Computed values

Crystal, Space group, Case, Method, Remark, Result, experiment
Li2CdSnBr6, "R3, no. 146", -, GW (G0W0@r2SCAN), -, calculated smallest valence-to-conduction band gap at the same k-point 4.225 eV, -
ZrSnPtS6, "P3m1, no. 156", -, HSE06+D3(BJ), -, calculated smallest valence-to-conduction band gap at the same k-point 1.871 eV; Hill shear modulus 34.62 GPa; Young's modulus (Voigt–Reuss–Hill average) 84.69 GPa; single-crystal elastic constant C11 176.2 GPa; single-crystal elastic constant C12 43.28 GPa; single-crystal elastic constant C13 19.76 GPa, -
SbTaO4, I41/a, -, HISS, -, calculated smallest valence-to-conduction band gap at the same k-point 4.202 eV; direction-averaged hole mass mh (harmonic mean) 0.990 mₑ, "SbTaO4 (Pna21): band gap 3.7 eV (powder, diffuse reflectance)"
BaSrMgB2S6, "Cm, no. 8", -, DFT-HSE06, -, calculated smallest valence-to-conduction band gap at the same k-point 2.682 eV, -
monoclinic WO3, "P21/c, no. 14", -2% axial strain in the [100] direction, DFT-HSE06, doubtful: the cell isn't fully relaxed, "calculated smallest valence-to-conduction band gap at the same k-point 2.985 eV; strain energy per atom 0.973 meV atom⁻¹; uniaxial stress (+ tensile, − compressive) -0.437 GPa", "unstrained WO3 (P21/c): smallest direct gap 3.5 eV (direct optical gap, photoelectrochemical)"
GaPO4, "I-4, no. 82", +0.5% axial strain in the [110] direction, vdW-DF3-opt2, -, calculated smallest valence-to-conduction band gap at the same k-point 4.896 eV, unstrained GaPO4 (P3121): band gap 7.1 eV
Cu2ZnBr4, "P-42m, no. 111", -, HISS, -, calculated smallest valence-to-conduction band gap at the same k-point 3.462 eV; direction-averaged hole mass mh (harmonic mean) 0.961 mₑ; Hill shear modulus 11.14 GPa; Young's modulus (Voigt–Reuss–Hill average) 28.89 GPa; single-crystal elastic constant C11 32.21 GPa; single-crystal elastic constant C12 16.75 GPa, -
ordered In0.25Al0.75Sb, "P-43m, no. 215", under an applied pressure of 2 GPa, DD-PBE0, -, calculated smallest valence-to-conduction band gap at the same k-point 1.288 eV, -
β-cristobalite SiO2, "I-42d, no. 122", "+2% strain along [110], no Poisson relaxation", sX-LDA, -, calculated smallest valence-to-conduction band gap at the same k-point 7.305 eV, "unstrained SiO2 (P42/mnm): optical gap 8.75 eV (single crystal, 290 K, optical absorption threshold)"
BaSnN2, "I-42d, no. 122", -, DFT-HSE06, -, calculated smallest valence-to-conduction band gap at the same k-point 2.618 eV, -
ordered Ba0.8Sr0.2Te, "R-3m, no. 166", +2.4% axial strain in the [0001] direction, DFT-HSE06, -, "calculated smallest valence-to-conduction band gap at the same k-point 2.763 eV; strain energy per atom 2.615 meV atom⁻¹; uniaxial stress (+ tensile, − compressive) 0.844 GPa", -
Ba3S2Se, "P-3m1, no. 164", using the Pb3S2Se cell parameters, DFT-HSE06, -, calculated smallest valence-to-conduction band gap at the same k-point 2.510 eV, -